Computed values

TaZr2TiN4 [No. 25], on the lattice of HfZr2TiN4 by hybrid DFT (HSE06) -> computed energy gap 0.00 eV
HfWNb2C4 [No. 47] by AM05 -> computed energy gap 0.00 eV
Cs2SrCdBi2 [No. 115] by hybrid DFT (HSE06) -> computed minimum direct band gap 0.733 eV, directionally averaged hole effective mass (harmonic mean) 0.532 m_0, arithmetic mean of the Voigt and Reuss shear moduli 8.55 GPa, aggregate Young's modulus Y (VRH) 21.69 GPa, C11 32.09 GPa, C12 9.87 GPa
Sr2PtAl [R3m] by r2SCAN+rVV10 -> mean atomic volume 33.5 Å³/atom
Cs4Sr4AsPBi2 [I4mm] by hybrid DFT (HSE06) -> computed minimum direct band gap 1.487 eV
VAu3 [No. 129] by hybrid DFT (HSE06) -> computed energy gap 0.00 eV
V5Pb [No. 65] by DFT-PBEsol -> frequency of the lowest Γ-point optical mode (negative values denote imaginary frequencies) 110.3 cm^-1
AgAlGeS4 [No. 82] by hybrid DFT (HSE06) (remark: without LO-TO splitting) -> highest-frequency Γ mode without LO–TO splitting 432 cm^-1
CaRu2SiGe [No. 107] by HISS -> N(E) within ~0.2 eV of E_F 0.161 states/eV per atom
CsAlSeS [No. 40] by PET-OMAD-S (machine-learned potential) -> mean atomic volume 34.8 Å³/atom
Sc2SeS [No. 160] by PET-OMAD-S (machine-learned potential) (remark: without LO-TO splitting) -> highest-frequency Γ mode without LO–TO splitting 306 cm^-1
Na2ScPS4 [No. 10] by DFT (r2SCAN) -> electron band mass 0.30 m_0
In4Ga2P3As3 [No. 156], at 4 GPa by hybrid DFT (HSE06) -> frequency of the lowest Γ-point optical mode (negative values denote imaginary frequencies) 31.69 cm^-1
Ca6SnS8 [Fm-3m] by DFT (r2SCAN) (remark: without LO-TO splitting) -> highest-frequency Γ mode without LO–TO splitting 286 cm^-1
orthorhombic LaGaO3 [Pnma], +1.5% biaxial strain in the (001) plane, other dimensions held by DFT (r2SCAN) -> avg. NN distance r_NN 2.083 Å, min. Ga–1NN distance 1.993 Å, maximum first-shell Ga–neighbour separation r_max 2.013 Å
Au6SnSb [No. 225] by DFT-PBEsol -> N(E) within ~0.2 eV of E_F 0.338 states/eV per atom, arithmetic mean of the Voigt and Reuss shear moduli 5.89 GPa, aggregate Young's modulus Y (VRH) 17.41 GPa, C11 144.7 GPa, C12 123.9 GPa, C44 3.96 GPa
CIN [No. 160], at 2 GPa by DFT (LDA) (remark: without LO-TO splitting) -> highest-frequency Γ mode without LO–TO splitting 2158 cm^-1; vs experiment: CIN (R3m) at ambient pressure: highest zone-centre phonon 2172 cm⁻¹ (78 K, Raman)
TaIr2Cu [P4/mmm] by SCAN -> formation energy from the elements -0.48 eV per atom
LaNiCuGa [No. 160] by DFT (r2SCAN) -> formation energy from the elements -0.43 eV per atom
BiSO3F [P21/m] by DFT (r2SCAN) -> mean atomic volume 17.4 Å³/atom
BeCd2ZnS4 [No. 160], +2.4% uniaxial strain along [11-20], other dimensions held by LAK -> computed minimum direct band gap 2.370 eV
In6WO12 [No. 148], +3% biaxial strain in the (0001) plane by B3LYP -> computed minimum direct band gap 3.883 eV
V3Cu [No. 65] by SevenNet-l3i5 (machine-learned potential) -> formation energy from the elements 0.10 eV per atom
GaGeO3 [No. 162] by DD-PBE0 -> computed minimum direct band gap 4.965 eV
Rh2Sb [Fm-3m] by HSEsol -> N(E) within ~0.2 eV of E_F 0.319 states/eV per atom, average band velocity magnitude at E_F 9.579 10⁵ m/s
orthorhombic indium vanadate, +1.6% uniaxial strain along [100] by PET-OMat-S+D3(BJ) (machine-learned potential) -> mean atomic volume 14.0 Å³/atom; vs experiment: unstrained InVO4 (Cmcm): volume 13.53 Å³/atom (diffraction)
AlBN2 [No. 160], at 6 GPa by DFT (LDA) -> computed energy gap 3.16 eV
YAgSSe [No. 35], +0.75% uniaxial strain along [010] by PET-OMat-S (machine-learned potential) -> energy relative to the unstrained structure 0.337 meV atom⁻¹, σ (uniaxial, tension positive) 0.608 GPa
CdIn2GeSb2As2 [No. 42] by B1WC -> mixing energy relative to CdIn2GeAs4 and CdIn2GeSb4 in the I-42m structure 24.28 meV atom⁻¹
Ti3Si [No. 223] by SevenNet-0 (machine-learned potential) (remark: without LO-TO splitting) -> highest-frequency Γ mode without LO–TO splitting 281 cm^-1
Cd2Ag3 [Immm] by PET-OMat-S (machine-learned potential) (remark: without LO-TO splitting) -> highest-frequency Γ mode without LO–TO splitting 132 cm^-1
HfCdNAs [No. 166] by DFT-PBEsol -> computed energy gap 0.00 eV